Computed values

## SnGe (space group P6_3/mmc), at 4.5 GPa
MACE-MPA-0 (machine-learned potential) results
volume: 23.2 Å³ per atom

## TiNb2MoN4 (space group P3m1), -0.5% biaxial strain in the (11-20) plane
PET-MAD-S 1.6 (machine-learned potential) results
volume: 10.3 Å³ per atom

## TaSiC2 (space group P6_3mc)
PET-MAD-S 1.6 (machine-learned potential) results
volume: 12.3 Å³ per atom

## rock salt iron mononitride
WC results
remark: not the ground state
volume: 7.9 Å³ per atom
experiment: FeN (F-43m): volume 9.99 Å³/atom (diffraction)

## HfRhGe (space group P-62m), at 4 GPa
DFT (PBEsol) results
volume: 15.7 Å³ per atom

## LaYAl2O6 (space group R32)
MACE-MPA-0 (machine-learned potential) results
volume: 10.8 Å³ per atom

## ThCr2Si2-type LaCo2Si2
DFT (PBEsol) results
volume: 15.6 Å³ per atom
experiment: volume 16.27 Å³/atom (diffraction)

## NaMgF3 (sodium magnesium trifluoride) (space group Pnma), +1.5% biaxial strain in the (001) plane
DFT (PBEsol) results
volume: 11.5 Å³ per atom
experiment: unstrained NaMgF3 (Pnma): volume 11.21 Å³/atom (200 K, diffraction)